{"compound": "Be2BPN4", "space_group": "I-42m", "method": "r2SCAN meta-GGA", "volume per atom [Å³ per atom]": 7.2}
{"compound": "Fe₁₀Ga₃Sb₄", "space_group": "P6₃/m, No. 176", "method": "r2SCAN meta-GGA", "volume per atom [Å³ per atom]": 15.4}
{"compound": "FrRu₂P₂", "space_group": "Amm2, No. 38", "method": "r2SCAN meta-GGA", "volume per atom [Å³ per atom]": 24.9}
{"compound": "ordered Ge₀.₅Si₀.₅", "space_group": "P3̄m1, No. 164", "method": "r2SCAN meta-GGA", "volume per atom [Å³ per atom]": 21.4}
{"compound": "Ni₈In₃GaTaTe₈", "space_group": "P6₃/mmc, No. 194", "method": "r2SCAN+rVV10", "volume per atom [Å³ per atom]": 20.1}
{"compound": "SrSeO₃ (strontium selenite)", "space_group": "P2₁/c, No. 14", "method": "r2SCAN+rVV10", "volume per atom [Å³ per atom]": 15.6, "observed": "SrSeO3 (P21/m): volume = 15.29 Å³/atom (295 K, diffraction)"}
{"compound": "Ca₂ZnSb₂", "space_group": "I4̄2d, No. 122", "method": "r2SCAN+rVV10", "volume per atom [Å³ per atom]": 27.7}
{"compound": "Zn₃Al₂Ge₃As₈", "space_group": "I4̄3m, No. 217", "method": "r2SCAN+rVV10", "volume per atom [Å³ per atom]": 22.5}
{"compound": "BiICl4", "space_group": "C2/c", "method": "r2SCAN+D4", "volume per atom [Å³ per atom]": 33.9}
{"compound": "BiHf₇Si₇O₂₇(BO₃)(O₂)", "space_group": "Pm, No. 6", "method": "r2SCAN+rVV10", "volume per atom [Å³ per atom]": 11.0}
{"compound": "Ni₆Cu₂N", "space_group": "Fm3̄m, No. 225", "method": "r2SCAN meta-GGA", "volume per atom [Å³ per atom]": 10.2}
{"compound": "Nb₂Ge", "space_group": "I4/mcm, No. 140", "method": "r2SCAN meta-GGA", "volume per atom [Å³ per atom]": 17.0}
{"compound": "ordered InGa₀.₅Al₀.₅O₃", "space_group": "P1̄, No. 2", "method": "r2SCAN meta-GGA", "volume per atom [Å³ per atom]": 12.1}
{"compound": "Sn₂Si₁₅", "space_group": "P222₁, No. 17", "method": "r2SCAN+rVV10", "volume per atom [Å³ per atom]": 21.8}
{"compound": "MgSnF₆ (magnesium hexafluorostannate)", "space_group": "P3̄1c, No. 163", "method": "r2SCAN+rVV10", "volume per atom [Å³ per atom]": 12.3}
{"compound": "Mg2HfSn2Se8", "space_group": "C2/m", "method": "r2SCAN+rVV10", "volume per atom [Å³ per atom]": 24.8}
{"compound": "Fe2MnSi", "space_group": "Fm-3m", "method": "r2SCAN meta-GGA", "volume per atom [Å³ per atom]": 10.8, "observed": "volume = 10.92 Å³/atom (diffraction)"}
{"compound": "ZnIn₂GeN₄", "space_group": "Pna2₁, No. 33", "method": "r2SCAN meta-GGA", "volume per atom [Å³ per atom]": 13.4}
{"compound": "Li₆InSn₈Br₂₄", "space_group": "C2, No. 5", "method": "HSEsol", "volume per atom [Å³ per atom]": 31.7}
{"compound": "SrBe2P2", "space_group": "I4/mmm", "method": "r2SCAN+rVV10", "volume per atom [Å³ per atom]": 16.7}
{"compound": "Ca₂Tb₂Se₅", "space_group": "P3̄m1, No. 164", "method": "r2SCAN+rVV10", "volume per atom [Å³ per atom]": 27.3}
{"compound": "ThMgAl₄₄Si₁₄", "space_group": "P4/m, No. 83", "method": "r2SCAN meta-GGA", "volume per atom [Å³ per atom]": 16.2}
{"compound": "TiPt₂", "space_group": "Immm, No. 71", "method": "r2SCAN meta-GGA", "volume per atom [Å³ per atom]": 15.2}
{"compound": "Sm₂MnRhO₆", "space_group": "P1̄, No. 2", "method": "r2SCAN+U", "volume per atom [Å³ per atom]": 11.8}